Calculations on Pb6S5Se (space group P-3m1) (+2.4% biaxial strain in the (0001) plane, other dimensions held) with PET-OMat-S (machine-learned potential) yield an energy relative to the unstrained cell of 10.26 meV/atom and a mean in-plane stress, positive in tension of 2.430 GPa.
Calculations on α-gallium mononitride (-1.5% biaxial strain in the (0001) plane) with PBEsol yield a volume of 11.1 Å³ per atom. In experiments on unstrained GaN (P63mc), the volume is 11.52 Å³/atom (diffraction).
With PBEsol, we obtain for RbIn3Se2 (space group P6/mmm) a density of states within about 0.2 eV of the Fermi level of 0.339 states/eV per atom.
Calculations on GaInBSb3 (space group P3m1) with PBEsol yield a volume of 26.8 Å³ per atom.